| Crystal | Symmetry | Case | Theory | ΔG_pbx (pH 7, 1.23 V) [eV atom⁻¹] | Dissolved plus gaseous atom fraction on an O- and H-free basis (pH = 7, E = 1.23 V) [%] | Volume ratio of oxygen-containing solid products to the parent phase at pH 7 and 1.23 V |
|---|---|---|---|---|---|---|
| orthorhombic Cs₂KO₆Os | Fmm2, #42 | pH: 7 | a Pourbaix diagram (r2SCAN, with tabulated energies of ions and oxides) | 0.38 | 100 | 0.0 |